{"compound": "PbHfF6", "space_group": "Cmme", "method": "HSE06 hybrid DFT", "theoretical least direct gap [eV]": 6.64, "theoretical band gap with spin-orbit coupling [eV]": 6.09, "theoretical least direct gap with spin-orbit coupling [eV]": 6.17}
{"compound": "Cs2GaBr5", "space_group": "I4mm", "method": "HSE06 hybrid DFT", "theoretical least direct gap [eV]": 3.50, "theoretical band gap with spin-orbit coupling [eV]": 3.47}
{"compound": "Rb2PaBr2Cl4", "space_group": "I4/mmm, #139", "method": "HSE06 hybrid DFT", "theoretical least direct gap [eV]": 3.34}
{"compound": "ordered Sn0.5Ge0.5Cl2", "space_group": "C2/m, #12", "method": "HSE06 hybrid DFT", "theoretical least direct gap [eV]": 3.45, "theoretical band gap with spin-orbit coupling [eV]": 3.17, "theoretical least direct gap with spin-orbit coupling [eV]": 3.42}
{"compound": "RhRuNbO6", "space_group": "P-31c, #163", "method": "HSE06 hybrid DFT", "theoretical least direct gap [eV]": 1.30}
{"compound": "SrCuP", "space_group": "P6_3/mmc, #194", "method": "HSE06 hybrid DFT", "theoretical least direct gap [eV]": 1.05, "theoretical band gap with spin-orbit coupling [eV]": 0.34, "theoretical least direct gap with spin-orbit coupling [eV]": 1.04}
{"compound": "NaNiCl4", "space_group": "P-1", "method": "HSE06 hybrid DFT", "theoretical least direct gap [eV]": 1.21}
{"compound": "β-cristobalite SiO2", "space_group": "Fd-3m, #227", "measured": "SiO2 (P42/mnm): optical gap 8.75 eV (single crystal, 290 K, optical absorption threshold)", "method": "GW (G0W0@r²SCAN)", "theoretical least direct gap [eV]": 9.31, "quasiparticle weight at valence top": 0.83, "quasiparticle weight at conduction bottom": 0.90}
{"compound": "triple perovskite Ba3CoNb2O9", "method": "GW (G0W0@r²SCAN)", "theoretical least direct gap [eV]": 2.53, "theoretical band gap with spin-orbit coupling [eV]": 2.39, "quasiparticle weight at valence top": 0.65, "quasiparticle weight at conduction bottom": 0.70}
{"compound": "FrPdF3", "space_group": "Pm-3m, #221", "method": "HSE06 hybrid DFT", "theoretical least direct gap [eV]": 3.98}
{"compound": "Sr2P2Se6", "space_group": "R-3, #148", "method": "HSE06 hybrid DFT", "theoretical least direct gap [eV]": 3.35, "theoretical band gap with spin-orbit coupling [eV]": 3.02}
{"compound": "Lu6WO12", "space_group": "R-3, #148", "method": "HSE06 hybrid DFT", "theoretical least direct gap [eV]": 4.42, "theoretical band gap with spin-orbit coupling [eV]": 4.24, "theoretical least direct gap with spin-orbit coupling [eV]": 4.31}
{"compound": "Sr2SnGeSe4", "space_group": "P2/m", "method": "HSE06 hybrid DFT", "theoretical least direct gap [eV]": 1.56, "theoretical band gap with spin-orbit coupling [eV]": 1.52, "theoretical least direct gap with spin-orbit coupling [eV]": 1.52}
{"compound": "Cs3Nd2ErSe6", "space_group": "C2/m, #12", "method": "r²SCAN+rVV10", "remark": "4f levels left out", "theoretical least direct gap [eV]": 2.45}
{"compound": "Li3CrV4O8", "space_group": "C2/m, #12", "method": "HSE06 hybrid DFT", "theoretical least direct gap [eV]": 0.96}
{"compound": "Hg(HF2)2", "space_group": "Fddd, #70", "method": "HSE06 hybrid DFT", "theoretical least direct gap [eV]": 4.89, "theoretical band gap with spin-orbit coupling [eV]": 4.52, "theoretical least direct gap with spin-orbit coupling [eV]": 4.60}
{"compound": "LiFePuO6", "space_group": "P4_2nm, #102", "method": "HSE06 hybrid DFT", "theoretical least direct gap [eV]": 2.49}
{"compound": "Rb2CuVCl6", "space_group": "P-3m1, #164", "method": "HSE06 hybrid DFT", "theoretical least direct gap [eV]": 1.71}
{"compound": "NiAuF6", "space_group": "C2/c, #15", "method": "HSE06 hybrid DFT", "theoretical least direct gap [eV]": 2.20, "theoretical band gap with spin-orbit coupling [eV]": 1.97}
{"compound": "RbZnVF6", "space_group": "Imma, #74", "method": "HSE06 hybrid DFT", "theoretical least direct gap [eV]": 3.72}
{"compound": "Ba4TiIr2O10", "space_group": "Cmc2_1, #36", "method": "HSE06 hybrid DFT", "theoretical least direct gap [eV]": 1.65, "theoretical band gap with spin-orbit coupling [eV]": 1.67, "theoretical least direct gap with spin-orbit coupling [eV]": 1.69}
{"compound": "RaSr2OsO6(O2)", "space_group": "P2/m, #10", "method": "HSE06 hybrid DFT", "theoretical least direct gap [eV]": 1.29, "theoretical band gap with spin-orbit coupling [eV]": 1.10, "theoretical least direct gap with spin-orbit coupling [eV]": 1.21}
{"compound": "LaBiO4", "space_group": "P2_1/c, #14", "method": "HSE06 hybrid DFT", "theoretical least direct gap [eV]": 2.20, "theoretical band gap with spin-orbit coupling [eV]": 2.23, "theoretical least direct gap with spin-orbit coupling [eV]": 2.23}
{"compound": "Ba2Zr7O16", "space_group": "R-3, #148", "method": "GW (G0W0@r²SCAN)", "theoretical least direct gap [eV]": 6.04, "quasiparticle weight at valence top": 0.76, "quasiparticle weight at conduction bottom": 0.82, "theoretical band gap with spin-orbit coupling [eV]": 5.77, "theoretical least direct gap with spin-orbit coupling [eV]": 6.04}